Simulation summary

formula	space group	case	experiment	theory	remark	result
B2 CoGa	#221	Fe incorporated on the Ga sublattice, on 1 of 16 sublattice sites	-	DFT-r2SCAN	doubtful: the reference from which the result counts may be unsound	substitution energy -0.46 eV
Co$_4$PtNi$_3$	#160	-	-	MACE-MPA-0 (machine-learned potential)	-	shear modulus (Hill average) 95.32 GPa; Young's modulus (Hill average) 247.0 GPa; elastic constant C11 371.4 GPa; elastic constant C12 146.6 GPa; elastic constant C13 108.2 GPa; elastic constant C33 350.3 GPa
Cr$_3$GaTiSe$_8$	#160	neutral Ga self-interstitial, 26-atom host supercell	-	r2SCAN+rVV10	doubtful: the moment doesn't fit the electron count, so bands are partly filled on this k-mesh	net spin moment of the cell 18.74 μB; largest spin moment on one atom 3.042 μB
V$_4$Ru$_3$Co	#123	-	-	DFT-PBEsol	without LO-TO splitting	top optical phonon 260 cm⁻¹
Nb4N5	I4/m	(110) surface, 19.3 Å film	-	r2SCAN+SOC	-	work function 3.41 eV
ZrCoCu$_2$	#69	-	-	DFT (LDA)	-	density of states within about 0.4 eV of the Fermi level 0.358 states/eV per atom
Pd$_3$Au$_{13}$	#38	neutral Au-site vacancy (site 3 of 7), supercell size: 32 atoms, chemical potential limit: Pd-rich	-	DFT-r2SCAN	-	defect formation energy 0.73 eV
KBaHgSb	F-43m	(110) surface, 5.8 Å film	-	PET-OMat-S (machine-learned potential)	-	surface energy 0.26 J/m²
orthorhombic lanthanum yttriate	-	-	a = 6.086, b = 8.511, c = 5.89 Å (powder, diffraction, on the paper's own axes)	DFT-r2SCAN	-	lattice constant a 6.087 Å; lattice constant b 8.523 Å; lattice constant c 5.881 Å; density 6.004 g/cm³; mean distance to the nearest neighbour 2.276 Å; mean distance from Y to its 6 nearest neighbours 2.264 Å
In2GeSTe2	P3m1	(11-20) surface, 8.3 Å film	-	DFT-PBEsol	-	surface energy 0.23 J/m²
Mo$_2$Re$_2$S$_5$Te$_3$	#6	neutral Re-site vacancy (4-fold site), 48-atom host supercell	-	DFT (LDA)	-	density of states within about 0.4 eV of the Fermi level 0.366 states/eV per atom
WRh$_2$Cu	#139	(100) face, 7.7 Å thin film	-	DFT-PBEsol	-	surface energy 2.96 J/m²
TiTaC	#156	(11-20) face, 4.6 Å thin film	-	DFT-r2SCAN	-	density of states within about 0.2 eV of the Fermi level 0.769 states/eV per atom
SnSbTe$_3$	#2	neutral Te-on-Sn antisite, 30-atom host supercell	-	r2SCAN+rVV10	-	mean outward shift of the defect site's first shell of neighbours -0.001 Å; largest shift of a host atom 0.040 Å
AsP	#166	-	-	r2SCAN+D3(BJ)	-	lattice constant a 3.529 Å; lattice constant c 22.36 Å
Sc$_5$Co	#12	(100) face, 10.1 Å thin film	-	DFT-PBEsol	-	surface energy 1.18 J/m²
Mg2SnSiP4	I-4	(100) surface, 5.8 Å film	-	N12-SX	-	calculated band gap 1.61 eV
ZrRuCoGa	#216	-	-	DFT-PBEsol	-	density of states within about 0.4 eV of the Fermi level 0.283 states/eV per atom
tetragonal Sc₄IrBi₂	I4/mcm, no. 140	-	-	HSE12	-	density of states within about 0.4 eV of the Fermi level 0.481 states/eV per atom
Be$_2$Zn$_3$SSe$_4$	#119	(100) face, 7.6 Å thin film	-	DFT-PBEsol	-	surface energy 0.44 J/m²
IrS$_2$O$_8$	#12	N incorporated on the O sublattice (site 1 of 3), on 1 of 24 sublattice sites	-	r2SCAN+D3(BJ)	-	lattice constant a 9.535 Å; lattice constant b 6.677 Å; lattice constant c 4.600 Å; mean distance from the doped site to its nearest neighbour 1.571 Å; change in volume per atom 0.332 %
Ca$_2$Cu$_3$ZnGa$_4$	#115	neutral Ga-on-Cu antisite (4-fold site), 30-atom host supercell	-	DFT-PBEsol	-	density of states within about 0.4 eV of the Fermi level 0.387 states/eV per atom
TiV$_2$Ta$_3$Ge$_3$	#38	-	-	MACE-MPA-0 (machine-learned potential)	-	transverse speed of sound in a polycrystal 2.933 km/s; elastic Debye temperature 390.5 K
CoNiSi	#62	(001) face, 14.0 Å thin film	-	DFT-HSE06	-	density of states within about 0.2 eV of the Fermi level 0.391 states/eV per atom